formula; symmetry; case; functional; remark; calculated bandgap energy [eV]; measured
C₄FeO₄; Ibam; -; CAM-B3LYP; -; 6.12; -
Ti4Mo; R-3m; -; PBEsol; -; 0.00; -
ClH₃Sn; Cmc2₁; at 1 GPa; LDA; -; 3.94; -
MnPd2Al4; R-3m; spins alternating (10-10) planes; HISS; -; 0.00; -
rock-salt CaO; Fm3̄m; +2.4% uniaxial strain along [110]; PBE0; -; 5.96; unstrained CaO (Fm-3m): band gap 7.0 eV
ZnAl2O4 spinel; Fd-3m; +2.4% biaxial strain in the (111) plane; GW (G0W0@r2SCAN); -; 6.30; -
CuPdTi₄; I422; -; vdW-DF2; -; 0.00; -
MnH2; I4/mmm; at 15 GPa; HSE06; not the ground state; 0.00; -
C₂CaO₆Sn; R3̄; +3% biaxial strain in the (0001) plane; QSGW; -; 6.78; -
FeAu2In; Pmmm; +3% uniaxial strain along [100], other dimensions held; HSE06; -; 0.00; -
Cu₂O₂Sr; I4₁/amd; -; evGW@r2SCAN; -; 3.27; band gap 3.3 eV (298 K)
As₅B₆Sb; Pm; -; TASK; -; 1.25; -
PdSc₅Si₄; P4/mmm; -; HSE12+SOC; -; 0.00; -
NbTa; P4/mmm; -; HSE06; -; 0.00; -
Rb2InGaAs2O; Cm; -; rev-vdW-DF2; -; 0.78; -
C₄H₆N₂S₂Sn; Pmmn; at 4 GPa; revM11; -; 10.16; -
Ru3As; Pm-3n; on the lattice of Fe3As; MS-PBEl; -; 0.00; -
TiPt2Se3Te3; P31m; +1.2% biaxial strain in the (0001) plane; r2SCAN+D3(BJ); -; 0.00; -
Ba₃CaS₄; Pm3̄m; -; GW (G0W0@r2SCAN); -; 3.79; -
Cs4Tl4Te4SeS; P-1; -1.5% biaxial strain in the (001) plane; r²SCAN; -; 0.00; -
MgZnSeTe; R3m; -; AM05; -; 0.62; -
Au₂CdSiTe₄; I4̄2m; -; HSE06; -; 0.37; -
InKSe₂; R3̄m; on the lattice of AgInSe2; HSE06; -; 2.67; InKSe2 (C2/c): optical gap 2.71 eV (at an unstated temperature, from a Tauc plot of absorption, on a film)
Ga₂N₇Sc₃Y₂; R3m; -; PBEsol; -; 0.34; -